DFT results

Na2O [Fm-3m] by GGA-PBEsol => density 2.422 g/cm³, mean distance to the nearest neighbour 2.399 Å, lattice constant a 5.540 Å, mean distance from the O site to its 8 nearest neighbours 2.399 Å; vs experiment: density 2.39 g/cm³ (298 K), a = 5.56 Å (fcc, 298 K)
delta-NbN by r²SCAN => density 8.276 g/cm³, mean distance to the nearest neighbour 2.205 Å, lattice constant a 4.411 Å, shortest distance from Nb to another atom 2.205 Å; vs experiment: density 8.4 g/cm³ (NaCl type), a = 4.38 Å (B1 (rock-salt))
MgGeP2 [I-42d] by GGA-PBEsol => density 3.009 g/cm³, mean distance to the nearest neighbour 2.380 Å, lattice constant a 5.768 Å, lattice constant c 10.54 Å, mean distance from the P site to its 4 nearest neighbours 2.432 Å; vs experiment: MgGeP2 (sphalerite, F-43m): density 2.92 g/cm³ (298 K, X-ray)
B2 YZn [Pm-3m], +1% biaxial strain in the (001) plane by GGA-PBEsol => density 5.809 g/cm³, mean distance to the nearest neighbour 3.060 Å, shortest distance from Y to its first shell of neighbours 3.060 Å, longest distance from Y to its first shell of neighbours 3.060 Å
3C-SiC [F-43m], ε_biax = +2% in the (110) plane by GGA-PBEsol => density 3.114 g/cm³, mean distance to the nearest neighbour 1.898 Å, shortest distance from Si to its first shell of neighbours 1.898 Å, longest distance from Si to its first shell of neighbours 1.918 Å, strain normal to the (110) plane -0.550 %; vs experiment: unstrained SiC (3C, F-43m): density 3.21 g/cm³
KSnSb [P63mc] by GGA-PBEsol => density 4.319 g/cm³, mean distance to the nearest neighbour 3.107 Å, lattice constant a 4.365 Å, lattice constant c 13.03 Å, mean distance from the Sb site to its 3 nearest neighbours 2.899 Å; vs experiment: a = 4.359, c = 13.15 Å (experimental value quoted from Lii and Haushalter)
YNi2P2 [I4/mmm] by GGA-PBEsol => density 6.530 g/cm³, mean distance to the nearest neighbour 2.386 Å, lattice constant a 3.829 Å, lattice constant c 9.305 Å, mean distance from the Y site to its 16 nearest neighbours 2.977 Å; vs experiment: a = 3.859, c = 9.332 Å (powder)
rock-salt LaSe, ε_biax = +0.5% in the (001) plane by GGA-PBEsol => density 6.577 g/cm³, mean distance to the nearest neighbour 3.007 Å, shortest distance from Se to its first shell of neighbours 3.007 Å, longest distance from Se to its first shell of neighbours 3.025 Å, strain normal to the (001) plane -0.098 %
B2 ZrRu [Pm-3m] by GGA-PBEsol => density 9.456 g/cm³, mean distance to the nearest neighbour 2.799 Å, lattice constant a 3.232 Å, mean distance from the Zr site to its 8 nearest neighbours 2.799 Å; vs experiment: a = 3.253 Å (diffraction)
half-Heusler LiCdN [F-43m] by GGA-PBEsol => density 5.914 g/cm³, mean distance to the nearest neighbour 2.300 Å, lattice constant a 5.311 Å, mean distance from the Cd site to its 4 nearest neighbours 2.300 Å
Sc3BTl [Pm-3m] by GGA-PBEsol => density 5.839 g/cm³, mean distance to the nearest neighbour 2.509 Å, lattice constant a 4.635 Å, mean distance from the Tl site to its 12 nearest neighbours 3.277 Å; vs experiment: a = 4.52 Å (diffraction)
HfZrN2 [P4/mmm] by GGA-PBEsol => density 10.69 g/cm³, mean distance to the nearest neighbour 2.261 Å, mean distance from Zr to its 6 nearest neighbours 2.261 Å, mean distance from Hf to its 6 nearest neighbours 2.261 Å